DFT results

HSE06 predicts that a two-dimensional crystal of Bi2Se2Te has an ionization energy of 6.4 eV.
PBE0@PBE gives a two-dimensional crystal of Mo3Te2Se4 an ionization energy of 5.6 eV.
HSE06@PBE gives a (010)-oriented calcium acetylide-II surface in No. 15 (4.1 Å film) an ionization energy of 6.7 eV.
PBEsol gives a two-dimensional crystal of ordered Hf0.75Zr0.25Se2 an ionization energy of 5.5 eV.
LDA gives a (11-20)-oriented trigonal InGaAsP surface in No. 156 (6.2 Å film) an ionization energy of 5.6 eV.
PBE+D3(BJ) gives a two-dimensional crystal of β-vanadium(V) oxide in No. 11 (1 layer) an ionization energy of 8.8 eV.
PBEsol predicts that a (001)-oriented monoclinic ordered Sc0.6Ga0.4N surface in No. 12 (14.8 Å film) has an ionization energy of 5.3 eV.
PBE0@PBE predicts that the (11-20) surface of Ga2AlN3 in P3m1 (6.3 Å film) has an ionization energy of 7.1 eV.
HSE06@PBE gives the (11-20) surface plane of rhombohedral potassium yttrium tetrafluoride (KYF4) in No. 166 (7.9 Å film) an ionization energy of 9.4 eV.
rev-vdW-DF2 gives a two-dimensional crystal of orthorhombic germanium monosulfide in No. 62 (2 layers) an ionization energy of 5.1 eV. In experiments on GeS (orthorhombic (GeS-type, Pnma)), the ionisation energy is 5.7 eV (photoemission).
PBE predicts that a (11-20)-oriented rhombohedral Cd2Zn3S4Te surface in No. 160 (6.1 Å film) has an ionization energy of 5.6 eV.
HSE06@PBE gives a (110)-oriented tetragonal ordered In0.5Al0.5N surface in No. 122 (8.3 Å film) an ionization energy of 6.1 eV.
PBEsol gives a neutral missing Se atom in a sheet of WSSe (36-atom cell) (remark: doubtful) an ionization energy of 5.8 eV.
HSE06 gives a sheet of WS3 in P4/ncc (1 layer) an ionization energy of 6.2 eV.
LDA gives a two-dimensional crystal of monoclinic ordered Sn0.5Ge0.5S2 in No. 10 (2 layers) an ionization energy of 6.6 eV.
rev-vdW-DF2 predicts that a sheet of TlGaSeTe in R3m (2 layers) (remark: doubtful) has an ionization energy of 4.5 eV.